compound  space group  theory  remark  volume [Å³/atom]  expt.
Zr6Ru2PtSi6  Immm  DFT-r2SCAN  -  17  -
ZnAu₂Sc  Fm3̄m  DFT-PBEsol  -  17  -
CaBa₂S₃  Immm  PET-MAD-S 1.6 (machine-learned potential)  -  30  -
LaBrI₂  Cmcm  rVV10  -  37  -
Zr4PtCu  I422  DFT-r2SCAN  -  20  -
Cu₃Hg₄Pt  Pmmm  DFT-r2SCAN  -  17  -
ordered KTa₀.₅Nb₀.₅O₃  Fm3̄m  vdW-DF-cx  -  13  -
CoCdMgAs₂O₈  P1  MACE-MPA-0 (machine-learned potential)  -  14  -
La2Y6Ge3Se5  R-3m  PET-OMat-S (machine-learned potential)  -  26  -
ordered SnS₀.₅Se₁.₅  Cm  r2SCAN+D3(BJ)  -  26  -
RuTeSe  P2/m  PET-MAD-S 1.6 (machine-learned potential)  -  21  -
ordered Mg₀.₈Zn₀.₂S₀.₈Te₀.₂  Cm  DFT-r2SCAN  -  24  -
ordered PbIn₁.₅Ga₀.₅O₄  R3̄m  MACE-MPA-0+D3(BJ) (machine-learned potential)  -  15  -
TiAu2Zn2  Cmcm  PET-OMAD-S (machine-learned potential)  -  15  -
Cd2HgTe3  Cmc21  DFT-PBEsol  -  34  -
MgZn3SSe3  P3m1  PET-MAD-S 1.6 (machine-learned potential)  -  23  -
ordered Hg₀.₅Zn₀.₅Se₀.₂₅Te₀.₇₅  P1  N12  -  30  -
Pd3Ni3AgAu2In6  R3  DFT-HSE06  -  18  -
TaAu5  C2/m  EAM (force field)  doubtful: it relaxed to a cell whose proportions differ from the given one's by over 8%  17  -
V₈N  P4₂/mnm  DFT-r2SCAN  -  12  -
In4PAs3  R-3m  DFT-r2SCAN  -  22  -
germanium disulphide (GeS₂)  Fdd2  PET-OMAD-S (machine-learned potential)  -  27  volume 24.82 Å³/atom (diffraction)
dolomite-type CaB₂SnO₆  -  SevenNet-0 (machine-learned potential)  -  11  volume 10.96 Å³/atom (diffraction)
WTi₅  Cmmm  DFT-r2SCAN  -  17  -